| formula | symmetry | method | volume [Å³ per atom] | experimental value |
|---|---|---|---|---|
| KNaHg₂Bi₂ | P-4m2 | DFT-r2SCAN | 31 | - |
| B2 PdBe | - | r²SCAN+rVV10 | 11 | volume 11.13 Å³/atom (diffraction) |